Calculated properties

1. ordered CdS0.2Te0.8 (I4/mmm), pressure: 1.5 GPa: DFT-PBE electronic density of states near the Fermi level (within about 0.2 eV) 0.343 states/eV per atom
2. GaAlNAs (Pmm2): BLYP electronic density of states near the Fermi level (within about 0.2 eV) 0.142 states/eV per atom
3. tantalum tungsten sulfide (TaWS4), free-standing 2D crystal, uniaxial strain of +0.75% in the sheet plane, transverse to the shortest primitive vector: DFT-PBEsol electronic density of states near the Fermi level (within about 0.2 eV) 0.405 states/eV per atom, energy difference ΔE with respect to the unstrained lattice 0.602 meV per atom, uniaxial stress (tension positive) 0.936 N/m
4. CoRuGeSi (Pm): WC electronic density of states near the Fermi level (within about 0.2 eV) 0.607 states/eV per atom, near-E_F spin polarization -23.28 %, largest atomic spin magnetic moment 0.569 Bohr magnetons
5. TiF3, sheet, +2% biaxial strain in its plane: DFT-PBEsol electronic density of states near the Fermi level (within about 0.2 eV) 1.007 states/eV per atom, near-E_F spin polarization 100 %, largest atomic spin magnetic moment 0.831 Bohr magnetons
6. Zn4P2S (P4/mmm): DFT (r2SCAN) electronic density of states near the Fermi level (within about 0.2 eV) 0.256 states/eV per atom
7. tungsten niobium oxide (WNbO4) (Cmmm), uniaxially strained by -1% along [010]: SCAN electronic density of states near the Fermi level (within about 0.2 eV) 0.464 states/eV per atom
8. rock-salt TiN (Fm-3m), -1.5% (001) biaxial strain: DFT (LDA) electronic density of states near the Fermi level (within about 0.2 eV) 0.374 states/eV per atom, mean Fermi velocity ⟨v_F⟩ 7.712 10⁵ m/s, energy difference ΔE with respect to the unstrained lattice 10.58 meV per atom, mean in-plane stress (negative in compression) -12.94 GPa
9. palladium cadmium antimonide (PdCdSb3) (I4mm): DFT-PBEsol (remark: doubtful) electronic density of states near the Fermi level (within about 0.2 eV) 0.490 states/eV per atom
10. Mn-Nb-Bi compound MnNbBi2 (P-3m1): DFT-PBE electronic density of states near the Fermi level (within about 0.2 eV) 0.542 states/eV per atom, mean Fermi velocity ⟨v_F⟩ 2.775 10⁵ m/s, near-E_F spin polarization -13.51 %, largest atomic spin magnetic moment 3.578 Bohr magnetons
11. CrNb2CN2 (Imm2): DFT (LDA) electronic density of states near the Fermi level (within about 0.2 eV) 0.470 states/eV per atom, near-E_F spin polarization 4.53 %, largest atomic spin magnetic moment 1.640 Bohr magnetons
12. Cd2Bi (Fd-3m): DFT-PBEsol electronic density of states near the Fermi level (within about 0.2 eV) 0.472 states/eV per atom
13. Co (Fm-3m): DFT-PBE electronic density of states near the Fermi level (within about 0.2 eV) 1.191 states/eV per atom, mean Fermi velocity ⟨v_F⟩ 3.698 10⁵ m/s, near-E_F spin polarization -74.44 %, G_VRH 100.9 GPa, polycrystalline Young's modulus (Hill) 261.0 GPa, single-crystal elastic constant C11 289.6 GPa; vs experiment: Young's modulus = 199.7 GPa (β (fcc), 298 K), C11 = 225 GPa (298 K); Co (P63/mmc): shear modulus = 79 GPa
14. Ti2HfCN2 (P3m1), +1.2% (0001) biaxial strain: RPBE electronic density of states near the Fermi level (within about 0.2 eV) 0.373 states/eV per atom, energy difference ΔE with respect to the unstrained lattice 4.661 meV per atom, mean in-plane stress (negative in compression) 5.874 GPa
15. indium antimonide (In3Sb) (Pmm2): AM05 electronic density of states near the Fermi level (within about 0.2 eV) 0.501 states/eV per atom, mean Fermi velocity ⟨v_F⟩ 8.327 10⁵ m/s
16. PdVGeSi (Pm), same cell size and shape as PdNiGeSi: RPBE electronic density of states near the Fermi level (within about 0.2 eV) 0.593 states/eV per atom
17. Ir-Co compound Ir3Co7 (P3m1): DFT (LDA) electronic density of states near the Fermi level (within about 0.2 eV) 1.110 states/eV per atom, near-E_F spin polarization -15.55 %, largest atomic spin magnetic moment 1.596 Bohr magnetons
18. hafnium molybdenum sulfide (HfMoS5) (Pm): MS2 electronic density of states near the Fermi level (within about 0.2 eV) 0.366 states/eV per atom
19. Au (Im-3m): DFT-PBEsol electronic density of states near the Fermi level (within about 0.2 eV) 0.284 states/eV per atom, mean Fermi velocity ⟨v_F⟩ 13.98 10⁵ m/s
20. Y-Zn compound YZn5 (P6/mmm): RPBE electronic density of states near the Fermi level (within about 0.2 eV) 0.340 states/eV per atom
21. Hf2Zr2Si3Ge (Pm), +2.4% biaxial strain in the (001) plane: DFT-PBE electronic density of states near the Fermi level (within about 0.2 eV) 0.277 states/eV per atom
22. NbSbBr (P3m1), -1% (0001) biaxial strain: r²SCAN+rVV10 electronic density of states near the Fermi level (within about 0.2 eV) 0.556 states/eV per atom, mean Fermi velocity ⟨v_F⟩ 4.159 10⁵ m/s
23. FeOCl, sheet: DFT-PBEsol (remark: doubtful) electronic density of states near the Fermi level (within about 0.2 eV) 0.946 states/eV per atom
24. Ni-Ag-Cu compound NiAgCu2 (P2): DFT (r2SCAN) electronic density of states near the Fermi level (within about 0.2 eV) 0.483 states/eV per atom